DFT (PBEsol) run on GaAuSe2 (P-4m2), keeping the AgGaSe2 lattice finished: computed E_gap = 0.00 eV
HSE06 hybrid DFT run on Al2SrTe4 (P4/nbm), -1% (110) biaxial strain finished: computed E_gap = 2.11 eV
HSE06 hybrid DFT run on CdHg3Se2Te2 (R3m), keeping the Hg3ZnSe2Te2 lattice finished: computed E_gap = 0.00 eV
HSE06 hybrid DFT run on ZrAg2Cs2S4 (C222) finished: computed E_gap = 3.09 eV
GW (G0W0@r2SCAN) run on LaSeO3F (P-1), -4.5% [001] uniaxial strain, lateral dimensions fixed finished: computed E_gap = 6.93 eV
DFT (PBEsol) run on AlNiRuTa (F-43m) finished: computed E_gap = 0.00 eV
DFT (PBEsol) run on ThK2Sb2 (P-3m1) finished: computed E_gap = 0.82 eV
HSE06 hybrid DFT run on thortveitite-type In2Si2O7 finished: computed E_gap = 4.74 eV
HSE06 hybrid DFT run on Pd4Ni (C2/m) finished: computed E_gap = 0.00 eV
DFT (PBEsol) run on GdPd2In (Fm-3m) finished: computed E_gap = 0.00 eV
r2SCAN0 run on Mg4SSe2Te (P-4m2) finished: computed E_gap = 3.78 eV
HSE06 hybrid DFT run on Zn2MgO3 (I-4m2), (110) in-plane biaxial strain of -2.25%, no out-of-plane cell relaxation finished: computed E_gap = 3.29 eV [experimental value: Zn2MgO3 (alloy, P63mc): band gap 3.99 eV (film, optical transmission)]
RS-DDH run on zinc-blende MgSe (F-43m), +1.5% biaxial strain in the (001) plane finished: computed E_gap = 4.09 eV [experimental value: unstrained MgSe (zincblende, F-43m): band gap 4.0 eV]
OFR2 run on NiIrW6 (Pm-3) finished: computed E_gap = 0.00 eV
PBEsol+DMFT run on Mn2Fe2Ni (I4mm), +1% uniaxial strain along [001] finished: computed E_gap = 0.00 eV
DFT (PBEsol) run on ScYSe2 (R-3m) finished: computed E_gap = 0.00 eV
HSE06 hybrid DFT run on LaPdIrGe2 (I-4m2) finished: computed E_gap = 0.00 eV
r2SCAN meta-GGA run on Hg3Zn3La2Si2 (C2) finished: computed E_gap = 0.00 eV
revPBE0+SOC run on Sc4HgAs4Se (R3m), under uniaxial strain of +1.5% in the [11-20] direction finished: computed E_gap = 2.74 eV
DFT-LDA run on InTe (Fm-3m), -1.2% biaxial strain in the (111) plane finished: computed E_gap = 0.00 eV [experimental value: unstrained InTe (I4/mcm): band gap 0.22 eV (polycrystal, optical absorption)]
TM run on Ti3S2Se4 (P-3m1) finished: computed E_gap = 0.00 eV
DFT-LDA run on HgZnGe2O6 (R3) finished: computed E_gap = 0.60 eV
HSE12+SOC run on AlMoV2 (Ama2) finished: computed E_gap = 0.00 eV
r2SCAN+rVV10 run on Cu3Si (I4/mmm) finished: computed E_gap = 0.00 eV
HSE06 hybrid DFT run on BaSnO3 (Cmcm) finished: computed E_gap = 3.79 eV [experimental value: BaSnO3 (cubic perovskite, Pm-3m): band gap 2.99 eV (single crystal, 298 K, indirect, melt-grown, undoped, optical absorption)]
DFT (PBEsol) run on Sc2InAlN4 (Pm), +2% uniaxial strain along [010] finished: computed E_gap = 1.63 eV
B3PW91 run on YLuPdZnO6 (R3) finished: computed E_gap = 3.59 eV
HSE06 hybrid DFT run on Zn2HgBeS4 (R3m), under uniaxial strain of +1.5% in the [1-100] direction finished: computed E_gap = 2.01 eV
vdW-DF2 run on AlInLi2Se3S (P1) finished: computed E_gap = 1.83 eV
optB88-vdW run on SnZnLi2STe3 (Cm) finished: computed E_gap = 0.33 eV
HSE06+D3 run on NOClF4 (I4cm), P = 4.5 GPa finished: computed E_gap = 3.98 eV
HSE06 hybrid DFT run on Pb2CaSrO6 (Pmc21) finished: computed E_gap = 1.59 eV